Simulation summary

Calculations on La2O5Si in P21/c with PBEsol ΔSCF, scaled to measurement yield an estimated energy of Ce³⁺'s lowest 4f-5d absorption of 3.52 eV.

With r2SCANh, we obtain for AlBaCaLaSe5 in Fmmm a formation energy of -2.04 eV/atom.

Calculations on Be8InMg7S16 in P-4 with r2SCANh yield a volume of 18.4 Å³/atom.

With r2SCAN+rVV10, we obtain for AlGa2InTe4 in P3m1 a formation energy of -0.42 eV/atom.

Calculations on the CaGa2Pd2 (103) surface in I4/mmm with PBEsol yield a surface energy of 1.08 J/m2.

With r2SCAN, we obtain for the Ga2HoPd (041) surface in Cmcm a surface energy of 1.39 J/m2.

With r2SCAN+rVV10, we obtain for Ir2NaNi6Si2Sr5Zn2 in P-3m1 a bulk modulus of 44 GPa.

With r2SCAN+rVV10, we obtain for GeTa4Te4 in Pbam a formation energy of -0.42 eV/atom.

With r2SCAN+U, we obtain for AlCrNi4O25Ti9 in P21 a volume of 11.2 Å³/atom.

With r2SCAN+rVV10, we obtain for AsGa2In2O10Tl in R-3 a calculated band gap of 1.61 eV.

With r2SCAN, we obtain for the SSe2TeZn4 (110) surface in I-42m a surface energy of 0.40 J/m2.

Calculations on ordered BeTe0.75Se0.25 in I-42m with r2SCAN+rVV10 yield a magnetic moment of 0.00 μB/atom.